Simulation summary

formula & symmetry & system & method & remark & work function [eV] & expt. \\
\hline
2H-VS₂ & P6₃/mmc, no. 194 & two-dimensional crystal, 4 layers & PBE+D3(BJ) & - & 5.97 & - \\
PdPtGeSi & Pmn2₁, no. 31 & (100) face, 5.4 Å film & PBEsol & - & 4.70 & - \\
Ti & Fm3̄m, no. 225 & (110) face, 5.7 Å film & PBE & - & 3.38 & Ti (phase not stated): work function = 4.16 eV (thermal work function, thermionic) \\
HgPdMgLi & F4̄3m, no. 216 & (110) face, 9.2 Å film & PBEsol & - & 4.09 & - \\
PbSi₂Ge₃ & Imm2, no. 44 & (010) face, 6.1 Å film & r2SCAN & - & 4.97 & - \\
Co₂MnGe & Fm3̄m, no. 225 & (110) face, 4.0 Å film & PBEsol & - & 4.63 & - \\
CrCdSe₂ & R3m, no. 160 & (112̄0) face, 6.2 Å film & WC & - & 4.58 & - \\
Al & - & (111)-oriented slab, about 12 Å thick, with Sb for the outermost Al & LDA & - & 4.28 & - \\
SnGe & R-3m & (0001) surface, 21.2 Å film, hydrogen-capped & PBEsol & - & 4.44 & - \\
ordered NiGe₀.₅Si₀.₅ & Pmc2₁, no. 26 & (010) face, 11.2 Å film & PBEsol & - & 4.19 & - \\
BiNb & I4₁md, no. 109 & (110) face, 6.8 Å film & PBE & - & 3.81 & - \\
C & R-3m & sheet, 5 layers & revTPSS & - & 4.19 & C (graphene, P63/mmc): work function = 4.34 eV (monolayer, film) \\
tetragonal BaFe2As2 & I4/mmm & (101) surface, 7.6 Å film & PBE & doubtful & 3.15 & BaFe2As2 (122-type iron arsenide, I4/mmm): work function = 1.8 eV ((001) face, photoemission spectroscopy) \\
B1 GdN & - & (001) face, 19.9 Å film & PBE & - & 2.79 & - \\
GaCoHf & P6̄2m, no. 189 & (101̄0) face, 17.9 Å film & PBEsol & - & 4.18 & - \\
Rh₂Th & P6₃/mmc, no. 194 & (101̄0) face, 12.1 Å film & r2SCAN & - & 3.31 & - \\